DFT results

rhombohedral HfSiC2 (space group R3m), (11-20) facet, 9.9 Å film; HSE06@PBE; ionization potential 4.14 eV
tetragonal sodium carbide (NaC) (space group I4_1/acd), (110) facet, 9.6 Å film; PET-OMat-S (machine-learned potential); specific surface energy 0.43 J/m^2
monoclinic Ga2AlB3N6 (space group Cm), (010) facet, 8.6 Å film; HSE03 (remark: doubtful: the cells may differ in a second way, such as a distortion that only some of them made, so their differences needn't come from the stated change); theoretical smallest valence-to-conduction band gap at the same k-point 3.342 eV
trigonal SnGe2SSe2 (space group P3m1), substitutional phosphorus on the sulfur site, 1 in 4; GGA-PBEsol; ΔE_sub 0.89 eV
rhombohedral GeCrTe3 (space group R-3), free-standing 2D crystal, 2 layers; LDA (remark: doubtful: the gap is so narrow that the bands may be inverted); me* 0.74 m0
tetragonal potassium tantalate (KTaO3) (space group P4/mmm), under -1% of biaxial strain in the (001) plane; PBE0@PBE; theoretical width of the largest electronic gap close to EF 4.571 eV; theoretical occupied-unoccupied gap 4.571 eV; vs experimental value: unstrained KTaO3 (Pm-3m): band gap = 3.4 eV
A7 antimony, (11-20) facet, 8.8 Å film; r²SCAN (remark: doubtful: it includes the strain energy of another functional's geometry); specific surface energy 0.36 J/m^2
trigonal Mo2S3Se (space group P3m1), neutral oxygen at an interstitial site, 24-atom cell; PBE+D3(BJ); greatest distance moved by any host atom 1.497 Å
monoclinic MoTaSe4 (space group Cm), free-standing 2D crystal, 3 layers; LDA; theoretical band gap Eg 0.00 eV
wurtzite zinc telluride, (10-10) facet, 14.8 Å film; GLLB-SC; theoretical band gap Eg 2.61 eV; vs experimental value: ZnTe (P63mc): band gap = 2.3 eV (nanostructure, micro-photoluminescence of single nanowires at room temperature)
rocksalt calcium telluride, (001) facet, 9.4 Å film; GGA-PBEsol; specific surface energy 0.36 J/m^2
monoclinic Zn2Cd4SeSTe4 (space group C2); PET-OMAD-S (machine-learned potential); heat of formation -0.44 eV/atom